Simulation summary

RbKNaSb in P-6m2 by DFT-PBEsol → softest optical mode frequency at q = 0 (negative if unstable) 37.83 cm^-1
monoclinic CdIn2SnAs3P in Cc by CAM-B3LYP (remark: doubtful: it includes the strain energy of another functional's geometry) → E − E(Cm order, 67% unlike pairs) 19.01 meV/atom
B1 NpS by DFT-PBEsol → net magnetization 1.9 Bohr magnetons per atom
monoclinic C12H6Se6 in C2/c, P = 2 GPa by r²SCAN+D3(BJ) → average volume per atom 13 Å3/atom [measured: C12H6Se6 (C2/c) at ambient pressure: volume 16.01 Å³/atom (295 K, diffraction)]
hexagonal MgZrPd2 in P6_3/mmc by PET-MAD-S 1.6 (machine-learned potential) → heat of formation -0.7 eV atom⁻¹
orthorhombic InAu2Al2P5 in C222_1 by DFT-PBEsol → average volume per atom 21 Å3/atom
monoclinic Mg3Y2Lu2Co2 in C2/m, ordered, space group C2/m, 75% unlike pairs by DFT (r2SCAN) → heat of formation -0.1 eV atom⁻¹
tetragonal ordered Ti0.5Hf2.5Ta2 in P4/mmm by LAK → average DOS within approximately ±0.2 eV of the Fermi level 1.517 states/eV per atom
orthorhombic Pd4Ag5 in Immm by DFT (r2SCAN) → softest optical mode frequency at q = 0 (negative if unstable) 64.78 cm^-1
trigonal Ca3SeTe2 in P-3m1, with the lattice vectors of Ca3STe2 by MVS → computed minimum direct energy gap 3.135 eV
cubic Hg7Al in Fm-3m by PET-OMat-S (machine-learned potential) (remark: without LO-TO splitting) → top zone-centre optical mode 73 cm^-1
Cs2Se5 in C2/m by PET-OMAD-S (machine-learned potential) → average volume per atom 33 Å3/atom
triclinic Sc2Si4O11 in P-1, P = 3 GPa by HSE06+D3(BJ) → computed minimum direct energy gap 6.030 eV
C6H12Se2 in P-1 by RS-DDH+SOC → computed minimum direct energy gap 4.263 eV
BePb3Te3S in R3m by DFT-PBEsol → heat of formation -0.2 eV atom⁻¹
rhombohedral Nb4W2CoNi in R-3m, under biaxial strain of -1% in the (0001) plane by optPBE-vdW → net magnetization 0.1 Bohr magnetons per atom